Pt$_5$Al$_3$ in Cmmm
functional: PBEsol
elastic Debye temperature: 321.7 K

HfZr$_4$Se$_{10}$ in P$\bar{3}$m1, +3% [11$\bar{2}$0] uniaxial strain, lateral dimensions fixed
functional: r2SCAN+rVV10
energy relative to the unstrained cell: 8.137 meV/atom
uniaxial stress, positive in tension: 3.311 GPa

MgHgTeSe in Pmm2
functional: B3LYP+SOC
volume: 32.4 Å³ per atom

Mg$_2$RuGa$_3$ in R$\bar{3}$m
functional: LDA
volume: 15.8 Å³ per atom

Ti$_2$Pd$_3$ in C2/m
functional: HSE06
remark: doubtful: it relaxed to a cell whose proportions differ from the given one's by over 8%
volume: 15.2 Å³ per atom
experiment: Ti2Pd3 (Cmcm): volume 15.33 Å³/atom (diffraction)

KRbAl$_2$S$_4$ in Pm
functional: r2SCAN+D3(BJ)
remark: doubtful: it relaxed to a cell whose proportions differ from the given one's by over 8%
calculated smallest direct gap: 4.204 eV

TaNbO$_2$I$_6$ in Cm
functional: rVV10
remark: doubtful
hole mass (harmonic mean over directions): 0.841 m_e

Au$_2$ZnGeTe$_4$ in I$\bar{4}$
functional: LDA
formation energy: -0.07 eV per atom

Zr$_3$Nb$_3$C$_4$ in C2
functional: r2SCAN
density: 7.043 g/cm³
mean distance to the nearest neighbour: 2.226 Å
lattice constant a: 9.744 Å
lattice constant b: 5.620 Å
lattice constant c: 6.109 Å
β of the conventional cell: 122.2 °

LaBiFeAlO$_6$ in R3
functional: MACE-MPA-0 (machine-learned potential)
remark: not the ground state
lowest optical phonon at the zone centre (negative if imaginary): 89.36 cm⁻¹

RbPS$_2$ in Cc
functional: HSE06
highest zone-centre vibration of the computed cell: 582.3 cm⁻¹

Ti$_4$AsInN$_2$ in P$\bar{6}$m2
functional: PET-OMat-S (machine-learned potential)
lowest optical phonon at the zone centre (negative if imaginary): 78.26 cm⁻¹

TaNi$_2$P$_2$ in P$\bar{3}$m1
functional: HSE06
calculated band gap: 0.00 eV

CdMg3STe3 in R3m
functional: HSE06
calculated band gap: 2.47 eV

Ba$_3$Pt$_3$AlZn$_2$In$_3$ in Cm
functional: r2SCAN
density: 7.770 g/cm³
mean distance to the nearest neighbour: 2.863 Å
lattice constant a: 7.826 Å
lattice constant b: 13.55 Å
lattice constant c: 6.582 Å
β of the conventional cell: 113.4 °

GaAlP$_2$ in C2/m, at a pressure of 0.5 GPa
functional: r2SCAN
lowest optical phonon at the zone centre (negative if imaginary): 79.42 cm⁻¹